| compound | space group | system | experiment | theory | remark | result |
|---|---|---|---|---|---|---|
| Ba2ZrTiO6 | P4mm | +2% uniaxial strain along [100] | unstrained Ba2ZrTiO6 (alloy, Pm-3m): band gap = 3.3 eV (diffuse reflectance) | HSE03 | - | theoretical VBM–CBM gap 3.73 eV |
| cubic GaN | - | +2.4% uniaxial deformation along [001] | - | PET-OMAD-S (machine-learned potential) | - | elastic strain energy 3.384 meV/atom; uniaxial normal stress (compression negative) 4.121 GPa |
| Ba2La2CdO6 | I4/mmm | using the Ba2La2MnO6 cell parameters | - | GGA-PBEsol | doubtful | mean density of states in a window of roughly ±0.4 eV centred on EF 0.099 states/eV per atom |
| Ba3HfNb2O9 | P4/mmm | - | - | PW91 | - | mean density of states in a window of roughly ±0.4 eV centred on EF 0.175 states/eV per atom |
| rutile MnF2 | P42/mnm | +2.4% biaxial strain in the (001) plane | unstrained MnF2 (rutile, P42/mnm): ordered moment = 5 μB (for Mn) | SCAN | not the ground state | maximum local spin moment 4.537 μ_B |
| ordered Hf0.25Zr0.75N | P4/mmm | - | - | PET-MAD-S 1.6 (machine-learned potential) | - | stiffness matrix element C44 97.71 GPa |
| Rb2WCl6 | Fm-3m | external pressure of 2 GPa | Rb2WCl6 (Fm-3m) at ambient pressure: volume = 27.42 Å³/atom (293 K, diffraction) | MACE-MPA-0 (machine-learned potential) | - | volume per atom 27.0 A^3/atom |
| Hf2Se3S3 | - | sheet | - | r2SCANh | doubtful | E_vac − E_CBM 5.27 eV |
| A15 V3Si | Pm-3n | - | Young's modulus = 213 GPa (ultrasonic), C11 = 233.6 GPa (A15, single crystal, 77 K), C12 = 151 GPa (A15, single crystal, 77 K), C44 = 80.99 GPa (A15, single crystal, 298 K) | r²SCAN | - | mean density of states in a window of roughly ±0.2 eV centred on EF 1.411 states/eV per atom; modulus of rigidity (Hill average) 42.38 GPa; Young's modulus (Voigt–Reuss–Hill average) 119.0 GPa; stiffness matrix element C11 246.8 GPa; stiffness matrix element C12 186.1 GPa; stiffness matrix element C44 53.00 GPa |
| In3Al2NAs4 | R3m | - | - | GGA-PBEsol | - | volume per atom 23.3 A^3/atom |
| Cu3Au-type TaIr3 | - | - | volume = 14.70 Å³/atom (diffraction) | GGA-PBE | - | volume per atom 15.1 A^3/atom |
| NbVMn | Imma | - | - | r²SCAN | doubtful | magnetic moment 0.32 Bohr magnetons per atom |
| Pb5STe4 | I4/mmm | +1.5% biaxial strain in the (001) plane, other dimensions held | - | GGA-PBE | - | elastic strain energy 4.900 meV/atom; average in-plane stress (tensile positive) 1.499 GPa |
| Zn3S2Se | Cm | - | - | PBE0@PBE | - | theoretical Eg (direct) 3.625 eV |
| Bi2TiAlO6 | Amm2 | +2% uniaxial deformation along [010] | - | GGA-PBEsol | - | magnetic moment 0.05 Bohr magnetons per atom |
| CsAlSiO4 | P1 | - | - | SevenNet-l3i5 (machine-learned potential) | - | transverse acoustic velocity vT in polycrystalline form 2.858 km s⁻¹; ΘD (elastic) 367.7 K |
| bcc Ru | - | - | - | GGA-PBE | doubtful: the cell is unstable against strain in DFT | stiffness matrix element C11 40.20 GPa; stiffness matrix element C12 393.7 GPa; stiffness matrix element C44 166.2 GPa |
| Sr2FeI6 | Fm-3m | - | - | LDA | - | theoretical VBM–CBM gap 0.34 eV |
| SrZn2N2 | P-3m1 | - | - | GGA-PBE | - | electron effective mass m* 0.07 mₑ |
| orthorhombic PbF2 | - | - | - | GGA-PBE | - | electron effective mass m* 0.87 mₑ |
| Mg3ZnGe2O8 | R-3m | using the Mg3ZnSi2O8 cell parameters | - | HSE | - | theoretical VBM–CBM gap 4.62 eV |
| SnSi2C3 | I-4m2 | - | - | PET-OMat-S (machine-learned potential) | without LO-TO splitting | highest phonon wavenumber at q = 0 (without LO–TO splitting) 764 1/cm |
| Ni3SO6 | R3 | - | - | LAK | - | theoretical VBM–CBM gap 1.80 eV |
| RhCo | P-6m2 | (0001)-plane biaxial strain: +3% | - | GGA-PBEsol | without LO-TO splitting | highest phonon wavenumber at q = 0 (without LO–TO splitting) 278 1/cm |